DFT results

Crystal; Space group; Theory; Average volume per atom [Å^3/atom]; expt.
NiMnV6; P4/mmm, No. 123; r²SCAN; 12.6; -
Sc2HfZn8; C2/m; r²SCAN; 16.1; -
RbMnPaN3; P21/m; r²SCAN; 19.5; -
C20H22N4O6; P-1, No. 2; r2SCAN+rVV10; 9.0; -
Sn6NiCo; C2/m, No. 12; r²SCAN; 22.1; -
La8AgAu2; C2/m; r²SCAN; 31.7; -
Fe3NiAs8; P2/m; r²SCAN; 15.5; -
Ga5CoHo; P4/mmm, No. 123; r²SCAN; 16.7; -
PdBa6Se5; C2/m, No. 12; r2SCAN+rVV10; 35.7; -
ZnPtRh6; C2/m, No. 12; r²SCAN; 13.9; -
RuP4; C2/c; r²SCAN; 15.9; RuP4 (P-1): volume = 15.44 Å³/atom (diffraction)
GaVNb14; P4/mmm, No. 123; r²SCAN; 17.6; -
Zr5Ga; P4/mmm; r²SCAN; 21.9; -
PbPd2Sr2; C2/c, No. 15; r²SCAN; 26.2; -
Ga4CoCa2Ge2; I4/mmm, No. 139; r²SCAN; 18.9; -
Mo4Ca3Ba9N16; P2_1, No. 4; r²SCAN; 19.8; -